First-principles data

Formula; Symmetry; System; Theory; Remark; Result; experimental value
Al3Ca2Pd; R-3m; -; HSE; -; N(E) within ~0.4 eV of EF 0.395 states/eV per atom; -
Sb2Se3Te2; C2/m; -; HSE06+D3(BJ); -; effective mass of electrons 0.10 m₀; -
bcc Fe; -; -; GGA-PBEsol; -; "lattice constant a 2.785 Å; D_calc 8.590 g/cm3; nearest-neighbor distance averaged over all atoms 2.411 Å; closest atom–atom distance 2.411 Å"; a = 2.866 Å (bcc, powder XRD), density = 7.874 g/cm³ (bcc, 293 K)
Ba8BrClI2N4; P2/m; -; GGA-PBEsol; doubtful: it relaxed to a cell whose proportions differ from the given one's by over 8%; cell volume per atom 29 Å^3/atom; -
MgRh2; Fd-3m; calcium dopant on a magnesium site, 1-in-8 replacement; MS0; doubtful: it includes the strain energy of another functional's geometry; substitutional energy -0.3 eV; -
TaNbNi2Al4; Cm; -; HSE; -; N(E) within ~0.4 eV of EF 0.531 states/eV per atom; -
GaI5Rb4; I4; (100) face, thickness t = 16.9 Å; r²SCAN; -; electron affinity χ 1.7 eV; -
Pd5SiSn; P4/mmm; neutral palladium-site vacancy (12-fold site), 28-site supercell, all Δμ = 0 relative to the elemental phases; SCAN+rVV10; doubtful: it includes the strain energy of another functional's geometry; defect formation energy 1.3 eV; -
BaN6; P21/m; arsenic dopant on a nitrogen site (site 5 of 6), 1-in-48 replacement; HSE; doubtful: two programs disagree under PBEsol; substitutional energy 3.3 eV; -
Nb3S; C2; nitrogen dopant on a sulfur site, 1-in-8 replacement; r2SCAN+D3(BJ); -; substitutional energy 1.7 eV; -
Ag3PSe4; Pmn21; -; RS-DDH; -; "computed widest gap in the density of states around EF 1.286 eV; computed energy separation between the highest filled and lowest empty states 1.286 eV"; -
InAl4P2As3; Imm2; Sn substituting for Al (site 1 of 4), 1 in 12; HSE; -; "computed widest gap in the density of states around EF 1.620 eV; computed energy separation between the highest filled and lowest empty states 0.000 eV"; -
BeGeTe4Tl2; I-42m; indium dopant on a beryllium site, 1-in-4 replacement; GGA-PBEsol; -; computed energy separation between the highest filled and lowest empty states 0.000 eV; -
FeMn2S4; Cm; neutral Mn vacancy (4-fold site), 28-atom cell, from the pure elements; GGA-PBEsol; -; defect formation energy 0.8 eV; -
Fe3Ge; Pm-3m; Ta substituting for Fe, 1 in 24; GGA-PBEsol; -; "N(E) within ~0.4 eV of EF 0.976 states/eV per atom; spin polarization near EF -40.94 %; total spin magnetic moment of the cell 47.69 μB; maximum site-projected spin moment 2.301 μB"; -
As3La8PS4; R-3m; tellurium dopant on a sulfur site (site 2 of 2), 1-in-8 replacement; HISS; -; N(E) within ~0.4 eV of EF 0.308 states/eV per atom; -
Pt5Ru; P4/mmm; -; SevenNet-l3i5 (machine-learned potential); -; bulk modulus B0 243 GPa; -
paramelaconite (Cu4O3); -; chromium dopant on a copper site (2-fold site), 1-in-16 replacement; r²SCAN; -; "lattice constant a 5.830 Å; c lattice constant 9.883 Å; ⟨dNN⟩ (dopant site, 2-fold coordination) 1.950 Å; volumetric strain based on volume per atom 1.282 %"; -
TiCoSn; Pnma; (100) surface, 12.4 Å film; r2SCAN+rVV10; -; work function 4.2 eV; -
Co6GaInSc4; P-3m1; -; r²SCAN; doubtful: it relaxed to a cell whose proportions differ from the given one's by over 8%; cell volume per atom 15 Å^3/atom; -
AsHfSbZr; P-3m1; (11-20) face, thickness t = 9.7 Å; rev-vdW-DF2; doubtful: it includes the strain energy of another functional's geometry; surface energy 1.6 J/m2; -
Ba2CuZn; R3m; -; GGA-PBEsol; without LO-TO splitting; highest phonon wavenumber at q = 0 (without LO–TO splitting) 150 cm⁻¹; -
FTi; R-3m; -; DFT-LDA; -; "N(E) within ~0.2 eV of EF 0.340 states/eV per atom; average band velocity magnitude at EF 1.613 10⁵ m/s"; -
Ta2Ti2Zn; Fmmm; (100) face, thickness t = 6.9 Å; HSE; -; work function 3.9 eV; -